Computed values

At the LDA level, Cu2InScO4 (space group P2/m) shows a calculated band gap of 1.54 eV.

At the GW (G0W0 from PBE) level, Sc2InGaO6 (space group P-3m1) (+2% biaxial strain in the (0001) plane) shows a calculated band gap of 3.07 eV.

At the LAK level, In6PAs5 (space group Pm) (+4.5% shear strain between [001] and [100]) shows a calculated band gap of 0.58 eV.

At the HSE06@PBE level, Zn8S5Se3 (space group P3m1) ((0001) biaxial strain, ε = -2%) shows a calculated band gap of 2.47 eV.

According to HSE06@PBE, Ga2AlN3 (space group P3m1) ((10-10) biaxial strain, ε = -1.6%) has a calculated band gap of 3.81 eV. In the lab, Ga2AlN3 (alloy, P63mc) shows a band gap of 4.09 eV (film, photoluminescence peak).

According to HSEsol, BiSb3Se4Te2 (space group Pm) ((001) biaxial strain, ε = -1.5%) has a calculated band gap of 0.55 eV.

According to LDA, TiSi2O6 (space group C222) has a calculated band gap of 4.06 eV.

At the HSE06@PBE level, Zn4S3Te (space group Cm) ((001) biaxial strain, ε = -2%) shows a calculated band gap of 1.69 eV.

According to HSE06@PBE, ZnSiN2 (space group P21/c) has a calculated band gap of 4.41 eV.

At the r2SCANh level, Li2TaAsO6 (space group R-3) shows a calculated band gap of 3.96 eV.

At the PBE level, La2CuAl (space group P4/mmm) ([001] axis strained uniaxially by -0.5%) shows a calculated band gap of 0.00 eV.

According to PBEsol, h-BN (space group P63/mmc) ([1-100] axis strained uniaxially by +3%) has a calculated band gap of 3.31 eV. Experiment gives unstrained BN (hexagonal, P63/mmc) a band gap of 6.4 eV (approximate).

At the TASK level, Ca2ZrSnO6 (space group P4/mmm) shows a calculated band gap of 4.55 eV.

According to LDA, a sheet of SnSiTe has a calculated band gap of 0.00 eV.

At the PBE level, Ni4SiGe3 (space group Pm) ([100] axis strained uniaxially by +0.5%) shows a calculated band gap of 0.00 eV.

At the PBE0@PBE level, chernovite-(Y) (YAsO4) ([100] axis strained uniaxially by +0.8%) shows a calculated band gap of 6.38 eV.